First-principles data

Tl2CuCdCl6 in I4/m, #87 | r²SCAN+U+rVV10 | average Bader charge of Tl: 0.78 e | average Bader charge of Cu: 1.03 e | average Bader charge of Cd: 1.22 e | average Bader charge of Cl: -0.64 e
SrAgHg2F8 in I-4m2, #119 | HSE | calculated band gap Eg: 1.67 eV
FeCo5Ga4 in P4/mmm | r²SCAN | mean atomic volume: 11.6 A^3/atom
quartz (SiO2) in P3221, #154 | r²SCAN | Vzz at the Si nucleus: 0.75 ×10²¹ V/m² | ηQ(Si): 0.57 | Vzz at the O nucleus: 9.10 ×10²¹ V/m² | ηQ(O): 0.20 | size of the O NMR quadrupolar coupling CQ: 5.63 MHz | highest ν_NQR(O): 1.68 MHz [observed: SiO2 (P41212): field gradient asymmetry 0.125 (for O), quadrupole coupling 5.3 MHz (for O, for ¹⁷O)]
Sr4Mg3Ag in P4/mmm | r²SCAN | PDOS(EF) of strontium 4d orbitals per eV per atom of Sr: 1.01 | PDOS(EF) of silver 4d orbitals per eV per atom of Ag: 0.026
CaLaZn4 in Immm, #71 | r²SCAN | elastic stiffness C44: 23.5 GPa | elastic stiffness C55: 25.6 GPa | elastic stiffness C66: 27.7 GPa
PdSO4 in Cc, #9 | r²SCAN+rVV10 | hydrostatic pressure coefficient of the energy gap: 28.8 meV/GPa | calculated band gap volume deformation potential: -0.69 eV | calculated change in the smallest direct energy gap per unit volumetric strain: -0.23 eV | bulk modulus: 23.9 GPa
Sm3Bi7 in Immm, #71 | r²SCAN+rVV10 | resistivity–mean free path product along the worst axis: 47.7 ×10⁻¹⁶ Ω m²
SrRuO3 in R-3c, #167 | r²SCAN | interband contribution to ε2 at 0.5 eV: 10 | interband contribution to ε2 at 0.75 eV: 3.1 | interband contribution to ε2 at 1 eV: 1.5 | interband contribution to ε2 at 1.25 eV: 1.8 | interband contribution to ε2 at 1.5 eV: 4.0 | interband contribution to ε2 at 2 eV: 3.4
BaLa2Mg2In2 in R-3m, #166 | r²SCAN | volume-normalised absorption cross-section of a small spherical particle in water over 400–700 nm: 19 μm²/μm³ | volume-normalised absorption cross-section of a small spherical particle in water over 700–1350 nm: 3.9 μm²/μm³
MgInGaO4 in Imma, #74 | r²SCAN | formation energy from the elements: -2.24 eV atom⁻¹
Ba3SnI8 in C222, #21 | r²SCAN+rVV10 | energy above the convex hull: 111 meV per atom | cohesive energy Ec: 3.41 eV atom⁻¹ | D_calc: 4.08 g/cc | heat of formation with spin-orbit effects included: -1.574 eV atom⁻¹
Ca2Ir5Si4 in Fmmm | r²SCAN | D(EF): 0.40 per eV per atom
Sc4Ni2In5 in P2/m, #10 | r²SCAN | elastic stiffness C44: 49.8 GPa | elastic stiffness C55: 35.8 GPa | elastic stiffness C66: 57.1 GPa | elastic stiffness C15: -9.0 GPa | elastic stiffness C25: -1.4 GPa | elastic stiffness C35: 5.3 GPa
Er2NiSn6 in Cmmm | r²SCAN | plasma frequency ωp: 4.56 eV | Fermi velocity vF (rms): 7.92 ×10⁵ m/s | λ × ρ0: 19.8 ×10⁻¹⁶ Ω m² | smallest intraband plasma frequency: 2.66 eV | largest principal value of ωp: 5.53 eV | resistivity–mean free path product along the best axis: 13.6 ×10⁻¹⁶ Ω m²
Pt3Bi4Te2 in P31m, #157 | HSE | calculated band gap Eg: 0.00 eV
Sr2Mg15Zn2 in R-3m | r²SCAN | shear modulus of elasticity: 21.5 GPa | Young's modulus: 53.5 GPa | lateral contraction ratio ν: 0.25 | D_calc: 2.38 g/cc | bulk modulus: 35.0 GPa | universal anisotropy: 0.24
Ca3Ag4Si4 in Immm, #71 | r²SCAN | elastic stiffness C11: 80.2 GPa | elastic stiffness C12: 38.0 GPa | elastic stiffness C13: 54.2 GPa | elastic stiffness C22: 132 GPa | elastic stiffness C23: 66.6 GPa | elastic stiffness C33: 119 GPa
Sc(OH)Br2·5H2O in P-1, #2 | r²SCAN+rVV10 | elastic stiffness C45: -2.0 GPa | elastic stiffness C46: -2.7 GPa | elastic stiffness C56: 2.0 GPa
Sc3AgGa2 in P-3m1, #164 | r²SCAN | Vzz at the Ag nucleus: 0.26 ×10²¹ V/m² | ηQ(Ag): 0.00
Y3As2Se in P-3m1 | r²SCAN (remark: metallic, and in good metals electrons carry most of the heat) | ratio of bulk modulus to shear modulus: 1.47 | vl: 5.24 km s⁻¹ | shear wave velocity: 3.13 km s⁻¹ | Debye velocity: 3.46 km s⁻¹ | Debye temperature TD: 355 K | minimum lattice thermal conductivity κ_min: 0.76 W/(m·K)
Yb3Cu2O4Br2 in I4/mmm, #139 | r²SCAN+rVV10 | nearest-neighbour Cu–O distance: 1.95 Å | nearest-neighbour Yb–O distance: 2.44 Å | nearest-neighbour Cu–Br distance: 3.05 Å
ScWC2 in P63/mmc | r²SCAN | DOS at the Fermi level (SOC included): 0.72 per eV per atom | SOC-corrected cohesive energy: 7.15 eV atom⁻¹
NbV2Ru3 in P4/mmm | r²SCAN | resistivity–mean free path product along the worst axis: 36.0 ×10⁻¹⁶ Ω m²
C5H12MnN2O9 in P-1, #2 | r²SCAN+U+rVV10 | me* at 25° from the (010) plane normal: 5.0 mₑ | electron effective mass at 9° from the a axis: 8.0 mₑ | electron effective mass along a direction 7° from the reciprocal axis c*: 27 mₑ
Ag3VTe4 in Pmn21, #31 | r²SCAN+rVV10 | 4d-projected electron count per Ag site in the occupied bands: 9.9 | VBM-referenced center of mass of the occupied Ag 4d partial DOS: -4.32 eV | 3d-projected electron count per V site in the occupied bands: 3.8 | VBM-referenced center of mass of the occupied V 3d partial DOS: -2.09 eV | 5s-projected electron count per Te site in the occupied bands: 1.8 | VBM-referenced center of mass of the occupied Te 5s partial DOS: -11.35 eV
BaNpMoO6 in C2 | r²SCAN+U | energy above the convex hull: 227 meV per atom | D_calc: 6.25 g/cc
Rh2PdB2 in Cc | r²SCAN | Vzz at the Pd nucleus: -4.57 ×10²¹ V/m² | ηQ(Pd): 0.87 | size of the Pd NMR quadrupolar coupling CQ: 72.9 MHz | highest ν_NQR(Pd): 19.7 MHz
RbTlHfBr6 in P-31c, #163 | r²SCAN+rVV10 | size of the Br NMR quadrupolar coupling CQ: 107 MHz | highest ν_NQR(Br): 55.8 MHz
Ba2PdPuO6 in R-3, #148 | r²SCAN+U | ⟨V_Bader⟩(Ba): 22.4 Å³ | ⟨V_Bader⟩(Pd): 10.9 Å³ | ⟨V_Bader⟩(Pu): 14.9 Å³ | ⟨V_Bader⟩(O): 12.8 Å³
C8H20F4O4Te in P21, #4 | r²SCAN+rVV10 | electron DOS mass mde: 16 mₑ | Nc at 300 K: 1.6e+21 cm^-3 | energy separation to the next conduction band: 0.00 eV | mh*: 14 mₑ | m*_DOS,h: 9.5 mₑ | 300 K effective density of valence-band states NV: 7.3e+20 cm^-3
Au2GeTe3 in Cmc21, #36 | r²SCAN+rVV10 | average Bader charge of Au: -0.26 e | average Bader charge of Ge: 0.40 e | average Bader charge of Te: 0.04 e